Computed values

r2SCAN+rVV10 predicts that orthorhombic Ga2GeSbAs in Imm2, no. 44 has a density of 5.47 g/cm³, an energy above competing phases of 40 meV/atom and a cohesive energy of 3.41 eV/atom. r²SCAN predicts that monoclinic Li2O2 (lithium peroxide) in C2/m, no. 12 has a calculated least direct gap of 3.48 eV. When Li2O2 (P63/mmc) is measured, the optical gap is 3.0 eV (powder, 295 K, UV/Vis diffuse reflectance). HSE06 predicts that tetragonal BeGeP2 in I-42d, no. 122 has a least vertical distance from the electrons' band to the next, near its edge, in HSE06, up to 5 eV of 0.00 eV. r²SCAN predicts that tetragonal SnAl2ZnSb4 in I-42m, no. 121 has a density of 4.94 g/cm³, an energy above competing phases of 4 meV/atom and a cohesive energy of 2.95 eV/atom. PBEsol predicts that monoclinic RhRuZrY4N in C2, no. 5 has a magnetic moment of 0.00 μB per atom. r²SCAN gives tetragonal Rh2Co3Fe3 in P4/mmm, no. 123 a magnetic moment of 2.12 μB per atom. r²SCAN predicts that cubic Pd8Sm3Sb4 in Fm-3m, no. 225 has a shear modulus of 32 GPa and a Young's modulus of 89 GPa. r²SCAN predicts that WC-type tantalum monocarbide in P-6m2, no. 187 has a magnetic moment of 0.33 μB per atom. r2SCAN+rVV10 predicts that cubic Ru3ThC in Pm-3m, no. 221 has a shear modulus of 115 GPa and a Young's modulus of 299 GPa. r2SCAN with independent particles and HSE06's gap, at long wavelengths predicts that hexagonal Ta3LaO6 in P6322, no. 182 (gap: HSE06, wavelength: 589, thickness: 500) has a long-wave refractive index by independent particles of 2.67 and a long-wave birefringence by independent particles of 0.603. r2SCAN+rVV10 gives orthorhombic DyCsSb2Te5 in Pnma, no. 62 a volume of 36.6 Å³ per atom. r2SCAN+rVV10 gives Sr3InAs3 in Pnma a formation energy of -1.22 eV per atom. r²SCAN predicts that rhombohedral Al4CuO8H3 in R-3m, no. 166 (remark: without LO-TO splitting) has a highest zone-center phonon of 1980 cm⁻¹. r2SCAN+rVV10 gives cubic PtHgSe in F-43m, no. 216 a volume of 21.1 Å³ per atom. r²SCAN gives orthorhombic WHfLi2N4 in Pmn21, no. 31 a bulk modulus of 107 GPa. r²SCAN predicts that orthorhombic NiMoTaB2 in Imm2, no. 44 has a volume of 10.6 Å³ per atom. r²SCAN predicts that the orthorhombic lanthanum indate(1 2 0) surface in Pnma, no. 62 has a surface energy of 1.31 J/m². HSE06 predicts that KIn4(PF6)4I in I4 has a calculated least direct gap of 4.76 eV. r2SCAN+rVV10 gives Sr4BiO3 in R-3m a density of 6.04 g/cm³, an energy above competing phases of 145 meV/atom, a cohesive energy of 4.75 eV/atom and a states at Fermi level of 0.16 per eV per atom. r2SCAN+rVV10 predicts that the (01-16) surface of Sr6Ca2YO9 in P-3m1 has a work function of 2.50 eV. r2SCAN+U predicts that triclinic Cs3NiO4 in P-1, no. 2 has a density of 4.51 g/cm³ and an energy above competing phases of 22 meV/atom. linear response in PBEsol gives AlB2-type tantalum diboride an electron-phonon coupling λ of 0.87. r²SCAN gives rhombohedral AlInO3 in R3m, no. 160 a shear modulus of 96 GPa and a Young's modulus of 249 GPa. rev-vdW-DF2 predicts that cubic SiCF8 in P-43m, no. 215 has a volume of 16.2 Å³ per atom. r2SCAN+U predicts that monoclinic NiPbNa2O4 in C2/c, no. 15 (temperature: 300) has a share of the heat-carrying phonons' scattering that is by four-phonon collisions at 300 K by the Boltzmann equation in r2SCAN+U of 3.6 % and a free path beyond which half of the heat is carried at 300 K by the Boltzmann equation in r2SCAN+U of 82.0 nm. r²SCAN predicts that orthorhombic AuRb4Cs5O in Cmcm, no. 63 (remark: the magnetic order is undecided) has a largest atomic moment of 0.05 μB, a magnetisation of 0.00 T and a size of the spin polarisation at Fermi level of 9 %. r²SCAN predicts that monoclinic Nb5Ta2Zr5O5N15 in Cm, no. 8 has a calculated band gap of 1.54 eV. r2SCAN+rVV10 gives tetragonal In4GeTe5 in I4/m, no. 87 a ratio of the second-greatest to the greatest of the three principal plasma energies of 0.93, a share of sunlight that a flat surface absorbs of 40 %, a transmittance of daylight through a film 10 nm thick of 18 %, a plasmonic quality −ε1/ε2 at 633 nm of 0.00, a reflectance at 633 nm of 44 % and a contrast of the reflectance between polarisations at 633 nm of 7 points. HSE06 gives hexagonal Sc2O2S (scandium oxysulfide) in P63/mmc, no. 194 a calculated least direct gap of 3.78 eV. r²SCAN gives cubic In3K3Ge12Si8 in Pm-3n, no. 223 a shear modulus of 41 GPa and a Young's modulus of 100 GPa. r2SCAN+rVV10 predicts that trigonal B3AsSe2 in P3m1, no. 156 has a volume of 15.4 Å³ per atom. r2SCAN+rVV10 gives ternary skutterudite Ge3Ir2Se3 in R-3, no. 148 a calculated least direct gap of 1.02 eV.